C20H14MnO10 (P-1): theory against experiment

### Volume
| source | value | notes |
|---|---|---|
| experiment | 9.92 Å³/atom | 293 K, diffraction |
| LDA+U | 8.594 Å³/atom | calculated |
| r2SCAN+rVV10 | 9.33 Å³/atom | calculated |
| rVV10 | 9.511 Å³/atom | calculated |